## monoclinic HfZrS$_{3}$Se [No. 6], +1% uniaxial strain parallel to [001]
HSE06+D3 results
V/N: 24 Å^3/atom

## trigonal Ga$_{2}$AlBSb$_{4}$ [No. 156], -1% (0001) biaxial strain
MACE-MPA-0 (machine-learned potential) results
E(ε) − E(0): 1.873 meV per atom
direction-averaged in-plane stress σ$_{ip}$ (positive for tension): -1.129 GPa

## LuZrPSe [R3m], on the lattice of ScZrPSe
HISS results
calculated E$_{gap}$: 0.0 eV

## Sr3Zn [P4/mmm]
hybrid DFT (HSE06) results
density of states N(E) averaged over approximately E$_{F}$ ± 0.4 eV: 0.858 states/eV per atom

## Sc5Co4Cu [P4/mmm]
DFT (r2SCAN) results
remark: doubtful: the cells may be in different spin or electronic states, so their differences needn't come from the stated change
density of states N(E) averaged over approximately E$_{F}$ ± 0.2 eV: 0.439 states/eV per atom

## Nb2V3Cr [Cmmm]
DFT (r2SCAN) results
density of states N(E) averaged over approximately E$_{F}$ ± 0.4 eV: 1.351 states/eV per atom
highest Γ-point phonon frequency of the simulation cell: 278.1 cm^-1
enthalpy of mixing ΔH$_{mix}$ from the Cmmm end members V$_{5}$Cr and Nb$_{5}$Cr: 46.14 meV per atom

## monoclinic CaPb$_{2}$SnTe$_{4}$ [No. 10]
DFT-PBEsol results
remark: without LO-TO splitting
maximum zone-center phonon frequency (no LO-TO splitting): 170 cm^-1

## tetragonal NbVIr$_{2}$ [No. 123]
optB88-vdW results
density of states N(E) averaged over approximately E$_{F}$ ± 0.2 eV: 0.891 states/eV per atom
Fermi velocity averaged over the Fermi surface: 4.189 10⁵ m/s

## LaMgAg2In2 [P-3m1]
PET-MAD-S 1.6 (machine-learned potential) results
lowest optical-branch frequency at the BZ center (negative for an imaginary mode): 50.58 cm^-1

## trigonal CdHgZn$_{2}$Se$_{4}$ [No. 156], at a pressure of 2 GPa
PET-OMat-S (machine-learned potential) results
lowest optical-branch frequency at the BZ center (negative for an imaginary mode): 22.44 cm^-1

## Hg2MgTe3 [Imm2]
DFT-PBEsol results
lowest optical-branch frequency at the BZ center (negative for an imaginary mode): 23.31 cm^-1
direction-averaged lattice contribution to the thermal conductivity at 300 K: 1.161 W m-1 K-1
directionally averaged lattice thermal conductivity at 300 K without isotope scattering: 1.166 W m-1 K-1

## Mg5CdHfO8 [Immm]
DFT-PBEsol results
CBM effective mass: 0.33 m_0

## cubic LiBa$_{2}$NbO$_{6}$ [No. 225]
WC results
remark: doubtful: a missing or small moment may come from starting with too little spin, or none
density of states N(E) averaged over approximately E$_{F}$ ± 0.2 eV: 1.236 states/eV per atom

## NbTaW2Mo4 [P4/mmm]
HISS results
calculated E$_{gap}$: 0.0 eV

## rhombohedral SrGa$_{2}$H$_{6}$ [No. 160]
RS-DDH+SOC results
calculated E$_{gap}$: 4.0 eV

## tetragonal Zr$_{2}$Ga [No. 140]
r²SCAN+SOC results
formation energy per atom: -0.5 eV atom⁻¹
observed: formation enthalpy = -160.2 kJ/mol (powder, high-temperature direct synthesis calorimetry)

## rhombohedral Cs$_{2}$Na$_{2}$HgAs$_{2}$ [No. 166]
PET-OMat-S+D3(BJ) (machine-learned potential) results
lowest optical-branch frequency at the BZ center (negative for an imaginary mode): 26.26 cm^-1

## monoclinic Sr$_{2}$Ta$_{2}$O$_{7}$ [No. 12]
HSE06+BSE results
exciton binding energy (lowest direct state): 1.643 eV
E$_{opt}$ (first bright exciton): 4.684 eV
index of refraction at 589 nm (excitons included): 1.894

## TaPd2Ni [P4/mmm], -3.6% biaxial strain in the (001) plane, other dimensions held
r²SCAN+rVV10 results
density of states N(E) averaged over approximately E$_{F}$ ± 0.2 eV: 1.183 states/eV per atom
Fermi velocity averaged over the Fermi surface: 2.200 10⁵ m/s
spin polarization around the Fermi energy: 40.08 %
largest local spin magnetic moment μ$_{spin}$: 0.276 μ_B
E(ε) − E(0): 67.17 meV per atom
direction-averaged in-plane stress σ$_{ip}$ (positive for tension): -23.20 GPa

## cubic Zr$_{3}$MnO [No. 221]
DFT (r2SCAN) results
remark: without LO-TO splitting
maximum zone-center phonon frequency (no LO-TO splitting): 513 cm^-1

## orthorhombic Ga$_{2}$Se$_{2}$Te [No. 71]
hybrid DFT (HSE06) results
calculated E$_{gap}$: 0.0 eV

## monoclinic C$_{2}$F$_{4}$ [No. 14], at a pressure of 4 GPa
DFT (LDA) results
remark: without LO-TO splitting
maximum zone-center phonon frequency (no LO-TO splitting): 1916 cm^-1

## rhombohedral In$_{5}$Ga$_{2}$P$_{5}$As$_{2}$ [No. 160], +1.5% (0001) biaxial strain
hybrid DFT (HSE06) results
V/N: 25 Å^3/atom

## monoclinic BiInS$_{3}$ [No. 11], -1.6% (010) biaxial strain
DFT (r2SCAN) results
lowest optical-branch frequency at the BZ center (negative for an imaginary mode): 39.36 cm^-1
relative permittivity ε$_{r}$ (electronic contribution, averaged over directions): 8.771
directionally averaged long-wavelength refractive index: 2.962